Q: What does optB86b-vdW give for A15 Mo3Si in Pm-3n?
A: The atomic volume is 14.6 Å3/atom.
In experiments on Mo3Si (Pm-3n), the volume is 14.58 Å³/atom (diffraction).

Q: What does PET-OMat-S (machine-learned potential) give for Fe4CoNiB4 in C2/m?
A: The atomic volume is 8.7 Å3/atom.

Q: What does r2SCAN meta-GGA give for CuAl2-type Ta2Ni (biaxially strained by +2% in the (100) plane)?
A: The atomic volume is 15.8 Å3/atom.
Experimentally, unstrained Ta2Ni (I4/mcm) has a volume of 15.69 Å³/atom (diffraction).

Task: estimate the HSE06 hybrid DFT result for rhombohedral Y2Sc3In2N7 in R3m (biaxially strained by -1.5% in the (0001) plane).
Answer: atomic volume 12.3 Å3/atom

Task: estimate the DFT (PBEsol) result for tetragonal MgCdSe2 in P4/mmm.
Answer: atomic volume 21.4 Å3/atom

Q: What does r2SCAN meta-GGA give for K2PdC2 in P-3m1?
A: The atomic volume is 23.9 Å3/atom.

Task: estimate the r2SCAN meta-GGA result for orthorhombic NbW2MoB4 in Amm2.
Answer: atomic volume 10.6 Å3/atom

Task: estimate the PET-OMAD-S (machine-learned potential) result for orthorhombic TiMo3 in Immm.
Answer: atomic volume 15.3 Å3/atom

Task: estimate the PET-MAD-S 1.6 (machine-learned potential) result for tetragonal TiSiC2 in P-4m2.
Answer: atomic volume 11.7 Å3/atom

Q: What does GFN1-xTB (tight binding) give for rhombohedral InAl4PAs4 in R3m (biaxially strained by +2% in the (0001) plane)?
A: The atomic volume is 23.1 Å3/atom.

Q: What does r2SCAN+SOC give for monoclinic PdCl3F in Cm?
A: The atomic volume is 20.3 Å3/atom.

Task: estimate the DFT (PBEsol) result for MgCd2ZnS4 in R3m.
Answer: atomic volume 22.7 Å3/atom

Q: What does r2SCAN meta-GGA give for Al2Se3 in Imm2?
A: The atomic volume is 25.3 Å3/atom.
When Al2Se3 (Cc) is measured, the volume is 24.63 Å³/atom (diffraction).

Task: estimate the MS0 result for tetragonal Mg3Cu2In in P4/mmm (biaxially strained by -1.5% in the (001) plane).
Answer: atomic volume 17.2 Å3/atom

Task: estimate the r2SCAN+SOC result for triclinic Cs4TlI3Cl2 in P1.
Answer: atomic volume 50.3 Å3/atom

Q: What does r2SCAN meta-GGA give for BaSi2 in P4332?
A: The atomic volume is 25.5 Å3/atom.
In the lab, BaSi2 (P-3m1) shows a volume of 25.20 Å³/atom (diffraction).

Task: estimate the PET-OMAD-S (machine-learned potential) result for tetragonal V5RuGa2 in P-4m2.
Answer: atomic volume 13.1 Å3/atom

Task: estimate the OFR2 result for orthorhombic W2IrPt in Cmmm.
Answer: atomic volume 15.0 Å3/atom

Task: estimate the r2SCAN meta-GGA result for Zr4CoNi in I422.
Answer: atomic volume 18.2 Å3/atom

Task: estimate the PET-MAD-S 1.6 (machine-learned potential) result for monoclinic CsLiZrBr4Cl2 in C2.
Answer: atomic volume 35.6 Å3/atom

Task: estimate the r2SCAN meta-GGA result for orthorhombic Hf2TiGeO8 in C222.
Answer: atomic volume 12.5 Å3/atom

Task: estimate the PET-OMat-S (machine-learned potential) result for monoclinic ScGe2SbS5 in Cm.
Answer: atomic volume 23.6 Å3/atom

Task: estimate the HSE06 hybrid DFT result for cubic ReO3 in Pm-3m (at 12 GPa).
Answer: atomic volume 12.5 Å3/atom
In experiments on ReO3 (Pm-3m) at ambient pressure, the volume is 13.02 Å³/atom (diffraction).

Q: What does PET-MAD-S 1.6 (machine-learned potential) give for hexagonal LiZrNO in P-6m2?
A: The atomic volume is 12.2 Å3/atom.

Q: What does SCAN give for trigonal Pb2Zn2S3Se in P3m1?
A: The atomic volume is 26.8 Å3/atom.

Q: What does PET-OMat-S (machine-learned potential) give for hexagonal AgAl2B6 in P6/mmm?
A: The atomic volume is 9.2 Å3/atom.

Q: What does OFR2 give for rhombohedral BaPbO3 in R3m?
A: The atomic volume is 15.8 Å3/atom.
Measurements on BaPbO3 (C2/m) find a volume of 15.47 Å³/atom (diffraction).

Task: estimate the SevenNet-l3i5 (machine-learned potential) result for YLu3Co4 in Cm (remark: doubtful: it relaxed to a cell whose proportions differ from the given one's by over 8%).
Answer: atomic volume 18.7 Å3/atom

Q: What does DFT (PBEsol) give for zinc blende BeO?
A: The atomic volume is 6.9 Å3/atom.
When BeO (P63mc) is measured, the volume is 6.90 Å³/atom (diffraction).

Task: estimate the r2SCAN+D3(BJ) result for wurtz-kesterite Cu2ZnSiS4 (biaxially strained by -1.2% in the (100) plane).
Answer: atomic volume 17.4 Å3/atom
Experiment gives unstrained Cu2ZnSiS4 (Pmn21) a volume of 18.26 Å³/atom (296 K, diffraction).

Q: What does r2SCAN meta-GGA give for rhombohedral RbLi2BiCl6 in R-3?
A: The atomic volume is 30.2 Å3/atom.

Task: estimate the MS0 result for tetragonal TiNb2Cr in P4/mmm.
Answer: atomic volume 16.1 Å3/atom